Calculated properties

MgSnP2O8 [C2/m] by HSE06 => calculated Eg^dir 4.998 eV
AgGaGeSe4 [I-4] by r²SCANh => calculated Eg^dir 2.282 eV [measured: Ag0.5Ga0.5Ge0.5Se2 (alloy, I-42d): band gap 1.85 eV (optical absorption)]
C26H16O2 [P2/c] by RS-DDH => calculated Eg^dir 4.261 eV
SiGeO4 [I-4], +3.6% shear strain between [100] and [001] by LMBJ => calculated Eg^dir 7.914 eV
LaTlSeTe [P-6m2] by HSE06 => calculated Eg^dir 2.691 eV, polycrystalline shear modulus in the Voigt-Reuss-Hill approximation 16.78 GPa, E_VRH 42.97 GPa, elastic stiffness coefficient c11 56.44 GPa, elastic stiffness coefficient c12 22.26 GPa, elastic stiffness coefficient c13 21.07 GPa
H6SeSBr2 [R3m], (0001) in-plane biaxial strain of +0.5% by LDA => calculated Eg^dir 4.149 eV
Pb2ZnMoO6 [I4/m] by HSE06 => calculated Eg^dir 3.310 eV
Cs2CuSbCl6 [Fm-3m] by HSE06 => calculated Eg^dir 2.883 eV